Calculated properties

WC gives a two-dimensional (2D) nanosheet of PdSeO$_{3}$ (palladium(II) selenite) an electron affinity χ of 4.20 eV.
DFT (r2SCAN) gives TiPbBa$_{2}$O$_{6}$ (No. 25) (-2.4% uniaxial strain along [100]) a strain energy per atom of 6.211 meV per atom and a uniaxial stress (tension positive) of -5.605 GPa.
PBE+D3 predicts that Hg$_{2}$SSe (No. 160) (remark: doubtful) has an elastic Debye temperature θ$_{D}$ of 113.6 K.
PBEsol+D3(BJ) predicts that InGa$_{2}$As$_{2}$Bi (No. 156) (on the lattice of InGa2As2Sb) has a density of states within about 0.2 eV of the Fermi energy of 0.159 states/eV per atom.
DFT (r2SCAN) predicts that Sn$_{2}$CaSrO$_{6}$ (No. 225) has a m$_{e}$* of 0.23 mₑ.
Experimentally, ZnCO3 (R-3c) has a static permittivity of 9.58 (powder, coaxial line at 900 MHz). DFT (PBEsol) gives smithsonite (zinc(II) carbonate) (No. 167) a static ε$_{r}$ of 9.9.
Experimentally, unstrained SnO2 (P42/mnm) has a volume of 11.97 Å³/atom (diffraction). DFT (PBEsol) predicts that rutile SnO2 (P42/mnm) (-1% uniaxial strain along [001]) has a volume per atom of 12.2 Å^3/atom.
DFT (PBE) predicts that AlScYN$_{3}$ (No. 156) has a volume per atom of 11.5 Å^3/atom.
DFT (PBE) gives CuAuCl$_{2}$ (No. 123) a lowest zone-center optical phonon frequency (negative if imaginary) of -135.2 cm^-1.
DFT (r2SCAN) gives CdBe$_{3}$O$_{4}$ (No. 121) a volume per atom of 8.7 Å^3/atom.
PBE+D3(BJ) gives CuSbCl4 (P2/m) a calculated band-gap energy of 0.64 eV.
DFT (PBE) gives InSc$_{2}$Y$_{3}$N$_{6}$ (No. 6) a hole effective mass (harmonic mean over directions) of 0.444 mₑ.
DFT (PBE) predicts that rhombohedral perovskite LaGaO$_{3}$ has a m$_{e}$* of 0.47 mₑ.
DFT (r2SCAN) gives Al$_{3}$Ti$_{5}$N$_{8}$ (No. 12) a crystallographic density D$_{x}$ of 4.931 g/cc, a mean distance to the closest neighbouring atom of 2.047 Å, a lattice constant a of 10.30 Å, a lattice parameter b of 5.868 Å, a c of 5.100 Å and a lattice angle β of the conventional cell of 109.2 deg.
DFT (PBEsol) gives AlGe$_{2}$TaO$_{6}$ (No. 123) a calculated band-gap energy of 1.21 eV.
r²SCAN+D3(BJ) predicts that BiSb$_{3}$SeTe$_{5}$ (No. 8) (-3% biaxial strain in the (001) plane) has a volume per atom of 31.3 Å^3/atom.
MACE-MPA-0 (machine-learned potential) gives HgCdMg$_{3}$SSe$_{4}$ (No. 6) (+2.4% biaxial strain in the (001) plane) a strain energy per atom of 8.026 meV per atom and a mean in-plane stress σ$_{∥}$ (positive = tensile) of 1.886 GPa.
In experiments on MgCO3 (R-3c), the volume is 9.29 Å³/atom (diffraction). DFT (PBEsol) predicts that magnesite (MgCO3) (R-3c) has a volume per atom of 9.3 Å^3/atom.
PBE+D3(BJ) predicts that ZrHfCl$_{8}$ (No. 3) (+0.75% shear strain between [100] and [010]) has a mean distance to the closest neighbouring atom of 2.388 Å, a shortest bond length from Zr to its first coordination sphere of 2.320 Å and a distance from Zr to its farthest first-shell neighbor of 2.678 Å.
GW (G₀W₀@PBE) predicts that AlLiNa$_{2}$H$_{6}$ (No. 225) (+2% uniaxial strain along [110]) has a calculated band-gap energy of 4.87 eV.
r²SCAN+D3(BJ) predicts that MoSeS (P-3m1) (+1.6% biaxial strain in the (0001) plane, other dimensions held) has a hole effective mass (harmonic mean over directions) of 0.780 mₑ, a strain energy per atom of 7.342 meV per atom and a mean in-plane stress σ$_{∥}$ (positive = tensile) of 3.940 GPa.
DFT (r2SCAN) predicts that MoSi7C8 (R3m) (+1% uniaxial strain along [0001]) has a volume per atom of 10.7 Å^3/atom.
DFT (PBEsol) gives MnCdSSe (No. 160) (+2% biaxial strain in the (0001) plane) a density of states within about 0.4 eV of the Fermi energy of 0.137 states/eV per atom, a largest local magnetic moment (spin contribution) of 4.176 μB, a strain energy per atom of 5.374 meV per atom and a mean in-plane stress σ$_{∥}$ (positive = tensile) of 2.258 GPa.
rev-vdW-DF2 gives Pb$_{4}$As$_{2}$S$_{5}$Te$_{2}$ (No. 166) a calculated band-gap energy of 0.19 eV.